Simulation summary

[LDA] BN (space group Fmm2), -1.2% biaxial strain in the (010) plane (remark: without LO-TO splitting): highest-frequency Γ mode without LO–TO splitting = 1488 cm⁻¹; vs experiment: unstrained BN (hexagonal, AA' stacking, P63/mmc): highest zone-centre phonon = 1367 cm⁻¹ (infrared spectroscopy)
[PBEsol] HfO2 (space group Pca2_1), +2.4% uniaxial strain along [100] (remark: without LO-TO splitting): highest-frequency Γ mode without LO–TO splitting = 722 cm⁻¹; vs experiment: unstrained HfO2 (P21/c): highest zone-centre phonon = 773 cm⁻¹ (Raman scattering)